Compound & Space group & Case & experimental value & Functional & Result \\
\hline
Al2NiMn & No. 123 & - & - & DFT (PBEsol) & smallest principal value of the phonon-limited resistivity tensor at 300 K 6.56 μΩ·cm; mean spin polarisation of the phonon-limited current 51 %; absolute value of the average spin polarisation of the phonon-limited current 51 %; phonon-limited current spin polarization P, maximized over direction 62 % \\
Rh3La2Si5 & No. 72 & - & - & PBEsol, at 300 K with vibrations & finite-temperature volume V at 300 K (DFT-PBEsol, vibrations included) 17.25 Å3/atom \\
Bi2Au2Ba & No. 129 & - & - & r2SCAN+rVV10 & formation energy per atom -0.56 eV per atom \\
LaLiSb2 & No. 11 & - & - & r2SCAN meta-GGA & atomic volume 27.0 Å3/atom \\
VZnNaO4 & No. 82 & - & - & r2SCAN meta-GGA & highest piezoelectric coupling k² for thickness-longitudinal vibration 1.8 %; maximum longitudinal piezoelectric coefficient d_33 8.3 pC/N; piezoelectric coefficient e_33 along the direction of its maximum 0.28 C/m2; g_33,max 136.7 mV m/N; piezoelectric d coefficient for hydrostatic loading 0.0 pC/N; maximum shear piezoelectric coefficient 26.3 pC/N \\
Th2N2S & No. 164 & - & density = 9.04 g/cm³ (Ce2O2S type, X-ray density, X-ray diffraction) & r2SCAN meta-GGA & density ρ 8.96 g/cm³; ΔE vs. competing phases -290 meV per atom; crystal binding energy relative to isolated atoms 7.16 eV per atom \\
chromium aluminium carbide MAX phase & - & - & density = 5.24 g/cm³ (211 MAX phase) & r2SCAN meta-GGA & density ρ 5.27 g/cm³; ΔE vs. competing phases -14 meV per atom; crystal binding energy relative to isolated atoms 4.68 eV per atom; DOS at E_F 0.44 per eV per atom \\
SmCrSe3 & Pnma & - & - & r2SCAN meta-GGA & electron effective mass 0.48 m0 \\
NbBeB & P63/mmc & - & - & DFT (PBEsol) & resistivity ρ at 300 K 9.8 μΩ·cm \\
Na2AgBiBr6 & R3 & - & - & r2SCAN+rVV10 & formation energy per atom -1.12 eV per atom \\
NbAu2 & P6/mmm & element: Au & - & r2SCAN, harmonic & minimum optical phonon frequency at q = 0 (r2SCAN, imaginary given as negative) 58 cm^-1; r2SCAN frequency of the highest-lying Γ phonon before the LO-TO correction 171 cm^-1; r2SCAN minimum phonon frequency ω_min over cell-doubling modes (< 0 if imaginary) 37 cm^-1; max. imag. phonon freq. (r2SCAN, listed as negative, 0 if none) 0 cm^-1; upper limit of the r2SCAN phonon spectrum 189 cm^-1; phonon DOS centroid (r2SCAN) 127 cm^-1 \\
BiPo & No. 164 & - & - & r2SCAN meta-GGA & width of the spectral range with hyperbolic behavior 0.00 eV; CIELAB chroma 2; L* colour parameter 91; a* -1; b* color value (+ yellow, − blue) -1; solar absorptivity of a planar surface 29 % \\
BeNaBO3 & No. 9 & - & - & r2SCAN+rVV10 & net magnetic moment μ 0.00 μB per atom \\
ruthenium diboride & No. 59 & - & volume = 8.97 Å³/atom (diffraction) & r2SCAN+rVV10 & atomic volume 8.9 Å3/atom \\
cubic AlLiK2F6 & No. 225 & - & - & HSE06 hybrid DFT & calculated electronic band gap 10.22 eV \\
Pd3C2O2 & No. 162 & - & - & r2SCAN+rVV10 & solar absorptivity of a planar surface 57 %; LSPR quality factor −ε′/ε″ (λ = 1064 nm) 0.00; reflectivity R(λ = 1064 nm) 37 %; visible light transmission (VLT) at 10 nm film thickness 52 %; absolute reflectance anisotropy between polarizations at 1064 nm 9 points; principal plasma energy ratio ħω_p,mid/ħω_p,max 1 \\
NaGaTeSe & Cc & - & - & r2SCAN meta-GGA & density ρ 4.18 g/cm³; ΔE vs. competing phases 9 meV per atom; crystal binding energy relative to isolated atoms 3.04 eV per atom \\
antiperovskite InNi3N & - & - & - & PBEsol, fully quasi-harmonic & direction-averaged CLTE (PBEsol, full QHA, T = 300 K) 12.5 ppm/K \\
Pb2InRh3 & No. 187 & wavelength: 633, thickness: 10 & - & r2SCAN+rVV10 & lowest of the three principal plasma energies 2.43 eV; reflectivity R(λ = 633 nm) 63 %; LSPR quality factor −ε′/ε″ (λ = 633 nm) 0.09; L* colour parameter 81; a* 0.00; b* color value (+ yellow, − blue) 8 \\
PtNaH & No. 123 & - & - & r2SCAN meta-GGA & atomic volume 12.8 Å3/atom \\
Li3Pt2 & R-3m & - & - & r2SCAN meta-GGA & atomic volume 14.4 Å3/atom \\
r-boron nitride & - & wavelength: 1064 & BN (hexagonal layered (hBN), P63/mmc): size of the birefringence = 0.9 (single crystal, at 250 nm, optically negative, imaging spectroscopic ellipsometry) & crystal optics for second-harmonic generation (r2SCAN's bands, shifted to HSE06's gap) & Δn(1064 nm) 0.465; shortest wavelength generated by phase-matched frequency doubling 228 nm \\
BaNb2O6 & P-3 & - & - & r2SCAN meta-GGA & bulk modulus of elasticity 90 GPa; modulus of rigidity (G) 37 GPa; elastic modulus (E) 97 GPa \\
wolframite indium orthotantalate & No. 13 & - & - & r2SCAN meta-GGA & relative coherence contribution to the lattice thermal conductivity at 300 K (BTE, r2SCAN) 3 %; highest-to-lowest directional ratio of lattice thermal conductivity κ_l at 300 K obtained by solving the BTE with r2SCAN force constants 1.69; lattice contribution to the thermal conductivity along the least conducting axis at 300 K, calculated by solving the BTE with the r²SCAN functional 9.51 W/m-K; average relative linewidth ⟨Γ/ω⟩ at 300 K from the r2SCAN phonon Boltzmann equation 1.4 %; lattice thermal conductivity along the most conductive direction at 300 K (BTE, r2SCAN) 16.02 W/m-K; Λ_50 at 300 K (phonon BTE, r2SCAN) 48.9 nm \\
NaBiF4 & I41/a & - & - & r2SCAN, averaged at 300 K & avg. m_h* 4.46 m0 \\
LiUSiO5 & Cc & - & - & r2SCAN meta-GGA & maximum local magnetic moment 0.89 μ_B; saturation magnetization 0.00 T; min(E_non-FM) − E_FM -4 meV per magnetic atom \\
AgAc & No. 221 & - & - & r2SCAN meta-GGA & atomic volume 30.9 Å3/atom \\
Pd2LuLi2 & No. 139 & - & - & r2SCAN meta-GGA & atomic volume 16.9 Å3/atom \\
AgZrTe5 & Cmcm & - & - & r2SCAN+rVV10 & net magnetic moment μ 0.00 μB per atom \\
Ca3Zn3Te2O12 & Ia-3d & - & - & r2SCAN meta-GGA & net magnetic moment μ 0.00 μB per atom \\
MgLaSbO & No. 129 & - & - & r2SCAN meta-GGA & density ρ 5.46 g/cm³; ΔE vs. competing phases 152 meV per atom; crystal binding energy relative to isolated atoms 4.86 eV per atom \\
YNb3O6 & P-62m & - & - & r2SCAN meta-GGA & Debye velocity v_D 4.50 km/s; maximum speed of sound in any direction 8.04 km/s; min. single-crystal sound speed (all directions) 3.28 km/s; acoustic impedance Z (polycrystal) 43.1 MRayl; κ_min (Cahill, 300 K) 1.26 W/m-K \\